Calculated properties

| Formula | Symmetry | Case | Functional | Remark | Result | observed |
|---|---|---|---|---|---|---|
| L12 Pt3Ga | Pm-3m, no. 221 | +4.5% uniaxial strain along [001] | MACE-MPA-0 (machine-learned potential) | - | volume 15.5 Å³/atom | unstrained Pt3Ga (P4/mbm): volume = 14.76 Å³/atom (diffraction) |
| monoclinic FeNi4Ag3O8 (iron nickel silver oxide) | C2/m, no. 12 | - | r2SCAN | - | net magnetic moment 0.13 μB/atom | - |
| 1T-SnSe2 | P-3m1 | at 4 GPa | PBE+D3(BJ) | without LO-TO splitting | highest zone-center phonon frequency 246 cm-1 | - |
| CaCdCl4 (calcium cadmium chloride) | - | sheet | PBE+D3(BJ) | - | computed band gap 4.14 eV | - |
| hexagonal ordered Si0.5Ge0.5 | P63/mmc, no. 194 | - | r2SCAN | - | formation energy 0.47 eV/atom | - |
| ideal β-cristobalite GeO2 | Fd-3m, no. 227 | - | PET-MAD-S 1.6+D3(BJ) (machine-learned potential) | - | volume 20.6 Å³/atom | GeO2 (P42/mnm): volume = 9.21 Å³/atom (diffraction) |
| TiS2 | Pca21 | on the lattice of HfS2 | LDA | - | hole mass (harmonic mean over directions) 0.532 m_e | - |
| monoclinic ordered Ge0.5Si2.5N4 | Pm, no. 6 | - | PBE | - | computed band gap 3.93 eV | - |
| hexagonal Ti2AlN (titanium aluminum nitride) | P63/mmc, no. 194 | +1% biaxial strain in the (10-10) plane | PBE | - | density of states within about 0.2 eV of the Fermi level 0.476 states/eV per atom | - |
| face-centered cubic Rh | - | - | rSCAN | - | density of states within about 0.2 eV of the Fermi level 1.287 states/eV per atom; mean Fermi velocity 6.211 10⁵ m/s | - |
| orthorhombic LiSiNO | Pca21, no. 29 | -3.6% uniaxial strain along [010] | vdW-DF-C09 | - | hole mass (harmonic mean over directions) 2.101 m_e; energy relative to the unstrained cell 6.279 meV/atom; uniaxial stress, positive in tension -5.585 GPa | - |
| trigonal TiPtS2Se2 | P-3m1, no. 164 | - | GFN1-xTB (tight binding) | doubtful: it relaxed to a cell whose proportions differ from the given one's by over 8%; without LO-TO splitting | highest zone-center phonon frequency 279 cm-1 | - |
| hexagonal ordered Ge1.5Si1.5N4 | P-6, no. 174 | - | PBEsol | - | computed band gap 2.99 eV | - |
| hexagonal WTiO4 (tungsten titanium oxide) | P-6m2, no. 187 | on the lattice of WMoO4 | PBE+U | - | computed band gap 0.00 eV | - |
| orthorhombic ordered Si0.5Ge0.25Sn0.25 | Pmm2, no. 25 | +3% biaxial strain in the (001) plane | PET-MAD-S 1.6 (machine-learned potential) | without LO-TO splitting | highest zone-center phonon frequency 427 cm-1 | - |
| trigonal ordered ZnS0.5Se0.5 | P3m1, no. 156 | - | vdW-DF-C09 | - | mean electron effective mass 0.13 m_e | - |